Computed values

Compound	Symmetry	System	expt.	Theory	Remark	Net magnetic moment [μB per atom]
Co2NF	R3m	-	-	r²SCAN	-	0.64
cubic Ti3CrN4	Pm-3m, #221	-	-	vdW-DF-C09	-	0.29
tetragonal FeTe	P4/nmm	-	-	LDA	-	1.15
rhombohedral AlBiFe2O6	R3, #146	under uniaxial strain of -3% in the [0001] direction	-	PBEsol	-	0.00
tetragonal FePt3	P4/mmm, #123	at 4.5 GPa	FePt3 (disordered fcc, Fm-3m) at ambient pressure: saturation moment per atom 1 μB (disordered by cold working, low temperature)	PW91	-	0.00
double perovskite La2CrFeO6	R-3, #148	under uniaxial strain of -1% in the [0001] direction	-	PBE	not the ground state	0.76
triclinic Na2LiNi3O6	P-1, #2	biaxial ε_∥ = -3%, (010) plane	-	PBE	-	0.25
orthorhombic La2Co3	Cmce, #64	under uniaxial strain of +1% in the [100] direction	-	r²SCAN	-	0.65
hexagonal CeNi5	P6/mmm, #191	initially Imm2, under a pressure of 12 GPa	-	r²SCAN	-	0.17
Li3SbNi2O6	C2/m	C2/m order with 67% unlike pairs	-	LDA+U	-	0.33
NaKNiF4	I4mm	-2.4% biaxial strain in the (001) plane	-	PBE+U	-	0.29
tetragonal CaMn2Pb2	I4/mmm, #139	spin-polarized, FM	-	LDA	-	1.42
NiAgCuIn	Pmmm	on the lattice of PtAgCuIn	-	vdW-DF-cx	-	0.00
B1 gadolinium mononitride	-	-	saturation moment per atom 3.5 μB	PW91	-	3.50
orthorhombic KMnPtF5	Imma, #74	-	-	r²SCAN	-	0.00
hexagonal ErGa2	P6/mmm, #191	-	-	PBEsol	-	0.83
orthorhombic Fe4PbMn3O12	Immm, #71	-	-	r²SCAN	-	0.18
orthorhombic VMnB3	Cmcm, #63	-	-	PBE	-	0.00
L10 MnPd	P4/mmm, #123	shear strain of +1.5% between the [100] and [001] directions	-	SCAN	-	0.00
hexagonal CaCo6As4	P-6m2, #187	-	-	PBE	-	0.04
monoclinic CrMnSi2	P21, #4	under uniaxial strain of +3% in the [010] direction	-	PBEsol	-	0.51
CoMoS2Se2	-	sheet, +3% uniaxial strain in its plane, at right angles to a shortest lattice vector	-	PBEsol	-	0.16
monoclinic Mn3FeF10	P21/c, #14	-	-	PBE+U	-	1.36
Ta2V2Se3STe4	-	sheet	-	PBEsol	-	0.29
rhombohedral NiAg	R-3m, #166	-	-	PBE	-	0.11
orthorhombic FeNi2	Cmmm, #65	-	FeNi2 (alloy, Fm-3m): saturation moment per atom 1.444 μB (2 K, SQUID)	LDA	-	1.38
tetragonal SrNi2AuGe	P4/nmm, #129	-	-	PBE	-	0.00
trigonal CrNiSe2	P-3m1, #164	+1.6% strain along the [1-100] axis, no transverse cell relaxation	-	WC	-	0.56
rhombohedral SbCo2GaO6	R3, #146	-	-	PBE+U	-	0.00
orthorhombic RbNa2CrO3	Pnma, #62	-	-	PBE+U	-	0.43
orthorhombic sodium iron trifluoride	Cmcm, #63	magnetic moments reversed on every other (110) plane	-	PW91	-	0.00
orthorhombic RuNiAg	Fmm2, #42	-	-	r²SCAN	-	0.72